Calculations on Hf2V5Ni3 (space group No. 123) with r2SCAN yield a volume of 14.1 Å³/atom.
In experiments on SiS2 (I-42d), the volume is 21.34 Å³/atom (diffraction). With vdW-DF-cx, we obtain for CdI2-type SiS2 (space group P-3m1) a volume of 18.1 Å³/atom.
With r2SCAN, we obtain for Li5Nb2O8 (space group No. 1) a volume of 10.5 Å³/atom.
With r2SCAN+rVV10, we obtain for GeS4 (space group Fdd2) a volume of 27.9 Å³/atom.
With r2SCAN, we obtain for Zn2HfO4 (space group No. 60) a volume of 12.0 Å³/atom.
Calculations on VOF (space group No. 10) with r2SCAN+U yield a volume of 10.8 Å³/atom.
With r2SCAN, we obtain for ScGa3O6 (space group No. 146) a volume of 10.1 Å³/atom.
Calculations on Cu3NbO4 (space group P2/c) with r2SCAN yield a volume of 12.8 Å³/atom.
With r2SCAN+rVV10, we obtain for Mg3O2S (space group Pmmn) a volume of 12.2 Å³/atom.
In the lab, Mg2SiO4 (Pnma) shows a volume of 10.31 Å³/atom (77 K, diffraction). With r2SCAN, we obtain for Mg2SiO4 (space group No. 148) a volume of 12.4 Å³/atom.
With r2SCAN+rVV10, we obtain for Sc2Te2Se (space group No. 60) a volume of 27.5 Å³/atom.
Calculations on Mn2PtN (space group P63/mmc) with r2SCAN yield a volume of 12.1 Å³/atom.
Calculations on Hf2NbO6 (space group No. 14) with r2SCAN yield a volume of 11.6 Å³/atom.
With r2SCAN, we obtain for ZrSbN3 (space group R3c) a volume of 12.4 Å³/atom.
Calculations on Os2HfSi (space group No. 225) with r2SCAN yield a volume of 14.8 Å³/atom.
With r2SCAN, we obtain for K3Na(SeS)(CO3) (space group No. 1) a volume of 22.1 Å³/atom.
With r2SCAN, we obtain for BaSrYNbO6 (space group No. 216) a volume of 14.8 Å³/atom.
With r2SCAN+rVV10, we obtain for Bi2B9S9 (space group P-3m1) a volume of 17.2 Å³/atom.
With r2SCAN, we obtain for BiPaHfO6 (space group No. 12) a volume of 12.8 Å³/atom.
Calculations on Ag2ZnSnS3 (space group No. 40) with r2SCAN+rVV10 yield a volume of 21.0 Å³/atom.
Calculations on Sr3Sc3Sb4 (space group No. 12) with r2SCAN yield a volume of 31.1 Å³/atom.
With r2SCAN, we obtain for TiSi2N4 (space group I-42d) a volume of 10.5 Å³/atom.
Calculations on CsSr4YAs4 (space group No. 14) with r2SCAN yield a volume of 35.9 Å³/atom.
With r2SCAN, we obtain for AgTiNbO5 (space group No. 14) a volume of 13.7 Å³/atom.